When copper(II) aluminate (I4̄2d) is calculated with r2SCAN+U, the D_calc is 4.06 g/cc and the signed distance to the hull of all other phases (positive above) is 125 meV/atom. Measurements on CuAl2O4 (spinel, Fd-3m) find a density of 4.55 g/cm³ (X-ray density). When dibismuth tetroxide (C2/c) is calculated with DFT-HSE06, the calculated band-gap energy is 2.35 eV. In experiments on BiO2 (C2/c), the optical gap is 2.0 eV (at an unstated temperature).